## MgGa<sub>2</sub>SnN<sub>4</sub> (#25)
GGA-PBEsol results
direction-averaged hole mass m<sub>h</sub> (harmonic mean): 0.234 m0

## ZnZr<sub>4</sub>In<sub>5</sub> (#123)
r2SCAN meta-GGA results
volume per atom: 21.4 Å3/atom

## Co<sub>3</sub>Ni<sub>8</sub> (#12)
GGA-PBEsol results
magnetic moment per atom: 0.95 μB per atom

## Cu<sub>2</sub>TeSe<sub>6</sub> (#162)
r2SCAN meta-GGA results
remark: without LO-TO splitting
highest optical phonon frequency at Γ: 182 1/cm

## rhombohedral bismuth ferrite (#161)
HSE06 hybrid DFT results
calculated smallest valence-to-conduction band gap at the same k-point: 3.566 eV
largest single-site spin moment (m<sub>max</sub>): 4.065 Bohr magnetons
lab value: ordered moment 3.75 μB (R3c, for Fe)

## SnGeSSe3 (P21/m), +4.5% biaxial strain in the (100) plane, other dimensions held
rev-vdW-DF2 results
calculated energy gap: 0.00 eV

## Ti<sub>3</sub>Cu<sub>2</sub>Al<sub>4</sub> (#12)
HSE06 hybrid DFT results
calculated energy gap: 0.00 eV

## TiFeCoSi (#93)
PET-OMat-S (machine-learned potential) results
volume per atom: 11.8 Å3/atom

## Sr<sub>3</sub>LiPd<sub>3</sub> (#63), shear strain of +5.4% between the [010] and [100] directions
SevenNet-l3i5 (machine-learned potential) results
elastic strain energy: 4.077 meV per atom
shear component of the stress tensor: 0.929 GPa

## NaLiTa<sub>2</sub>O<sub>6</sub> (#146), ordering with R3 symmetry, 50% of pairs unlike
SG4 results
calculated energy gap: 1.80 eV

## Ba<sub>2</sub>CoB<sub>2</sub>O<sub>6</sub> (#166), (0001) biaxial strain, ε = +1.2%
mBEEF results
remark: doubtful: the average over energy may be far from the value at the Fermi level itself, and can even change the other way
density of states within about 0.4 eV of the Fermi energy: 0.255 states/eV per atom

## BaHfSb<sub>2</sub>O<sub>8</sub> (#12), (001) biaxial strain, ε = -1.5%
GGA-PBEsol results
elastic strain energy: 2.582 meV per atom
⟨σ<sub>∥</sub>⟩ (tension positive): -1.418 GPa

## Ag<sub>7</sub>In (#225)
LAK results
calculated energy gap: 0.00 eV

## Ti<sub>3</sub>Nb<sub>2</sub>V<sub>2</sub> (#12)
MACE-MPA-0 (machine-learned potential) results
volume per atom: 16.4 Å3/atom

## SrLiBi (#187)
HSE06 hybrid DFT results
wavenumber of the lowest-lying optical phonon at the Brillouin zone centre (negative if imaginary): 76.89 1/cm

## NpZn3 (Pm-3m)
optPBE-vdW results
remark: not the ground state
ΔE<sub>f</sub>: 0.19 eV/atom

## Nb5Rh (C2/m)
r2SCAN meta-GGA results
theoretical density: 9.122 g/cm^3
mean distance to the closest neighbouring atom: 2.795 Å
unit-cell parameter a: 10.24 Å
lattice parameter b: 3.300 Å
unit cell dimension c: 6.450 Å
angle between the a and c axes of the conventional cell: 108.6 degrees

## chalcopyrite silver aluminum selenide (#122)
HSE06 hybrid DFT results
unit-cell parameter a: 6.007 Å
unit cell dimension c: 10.97 Å
theoretical density: 4.914 g/cm^3
mean distance to the closest neighbouring atom: 2.466 Å
minimum distance from Ag to its nearest neighbors: 2.673 Å
longest Ag–X distance (X = first-shell neighbor): 2.673 Å
lab value: a = 5.968 Å, density 5.07 g/cm³ (chalcopyrite, X-ray)

## Cd<sub>3</sub>ZnS<sub>2</sub>Te<sub>2</sub> (#160), under biaxial strain of +1% in the (0001) plane, other dimensions fixed
Stillinger-Weber (force field) results
elastic strain energy: 2.037 meV per atom
⟨σ<sub>∥</sub>⟩ (tension positive): 1.160 GPa

## Al<sub>2</sub>PbZrO<sub>6</sub> (#146), ordering with R3 symmetry, 50% of pairs unlike
SevenNet-l3i5 (machine-learned potential) results
volume per atom: 11.7 Å3/atom

## monoclinic CAsF5N2OS2 (P21/c)
r2SCAN+rVV10 results
volume per atom: 13.8 Å3/atom
lab value: volume 14.87 Å³/atom (diffraction)

## Sr<sub>3</sub>MnFeO<sub>7</sub> (#63)
HSE06 hybrid DFT results
remark: not the ground state
density of states within about 0.4 eV of the Fermi energy: 0.041 states/eV per atom
near-E<sub>F</sub> spin polarization: 96.48 %
largest single-site spin moment (m<sub>max</sub>): 3.455 Bohr magnetons

## Mn<sub>2</sub>SSe (#141), in the Mg<sub>2</sub>SSe lattice
TM results
density of states within about 0.2 eV of the Fermi energy: 0.349 states/eV per atom
near-E<sub>F</sub> spin polarization: 20.42 %
largest single-site spin moment (m<sub>max</sub>): 4.356 Bohr magnetons

## RhAg<sub>2</sub>Cu<sub>3</sub> (#156)
MACE-MPA-0 (machine-learned potential) results
ΔE<sub>f</sub>: 0.14 eV/atom